First-principles data

In the lab, SnSe (orthorhombic (GeS-type, Pnma)) shows an ionisation energy of 4.92 eV ((100) face, XPS secondary cut-off).
Task: estimate the r2SCAN meta-GGA result for a two-dimensional (2D) nanosheet of monoclinic tin selenide (SnSe) [P21/m, no. 11] (4-layer-thick film) (remark: doubtful: the cells may differ in a second way, such as a distortion that only some of them made, so their differences needn't come from the stated change).
Answer: ionization potential (IP) 4.35 eV

Q: What does optPBE-vdW give for a two-dimensional (2D) nanosheet of rhombohedral SiSb2Te4 [R-3m, no. 166] (2-layer-thick film)?
A: The ionization potential (IP) is 4.79 eV.